Task: estimate the a relaxation time of 10 fs in PBEsol with spin-orbit coupling result for alpha-gallium germanium telluride (temperature: 600, doping: 20).
Answer: peak power factor with electrons at 600 K for 10 fs 34.9 μW/(cm K²) and peak power factor with holes at 600 K for 10 fs 8.2 μW/(cm K²)

Q: What does GGA-PBEsol give for Al2LiPt [Fm-3m] (compare: mixture)?
A: The volume in PBEsol is 13.76 Å³ per atom and the formation energy in PBEsol is -0.829 eV per atom.
Experiment gives it a volume of 13.44 Å³/atom (diffraction).

Task: estimate the r2SCAN+rVV10 result for PrRh3Si2 [Imma].
Answer: formation energy -1.1 eV per atom

Task: estimate the r²SCAN result for Al3Re2Si [P4mm].
Answer: density 9.59 g/cm³, energy above competing phases 50 meV/atom, cohesive energy 5.48 eV/atom and states at Fermi level 0.59 per eV per atom

Q: What does r2SCAN, of the electrons alone, at long wavelengths give for β-gallium oxyhydroxide [Pmn21]?
A: The refractive index is 1.909 and the birefringence is 0.014.
Experiment gives GaO(OH) (orthorhombic, Pnma) a refractive index of 1.84 (single value).

Task: estimate the r2SCAN, of the electrons alone, at long wavelengths result for BaP2Zn2 [I4/mmm].
Answer: refractive index 3.261 and birefringence 0.262

Q: What does r²SCAN give for B4Ga3HoO12 [R32] (remark: without LO-TO splitting)?
A: The highest zone-center phonon frequency is 1323 cm⁻¹.

Q: What does r²SCAN give for CaBiTe2 [R-3m]?
A: The volume is 34 Å³ per atom.

Q: What does HSE06 give for Br3CsIn [P21/c]?
A: The theoretical band gap is 3.9 eV.

Q: What does GGA-PBEsol give for Bi2GaMg2 [P-3m1]?
A: The volume is 28 Å³ per atom.

Task: estimate the r2SCAN+rVV10 result for γ′-V2O5 [Pnma].
Answer: density 3.29 g/cm³, energy above competing phases 28 meV/atom and cohesive energy 5.92 eV/atom
Experiment gives V2O5 (orthorhombic, Pmmn) a density of 3.36 g/cm³ and a cohesive energy of 3802 kJ/mol (atomization energy at 0 K).

Task: estimate the r²SCAN result for CsMoNbO6 [P41].
Answer: theoretical least direct gap 3.18 eV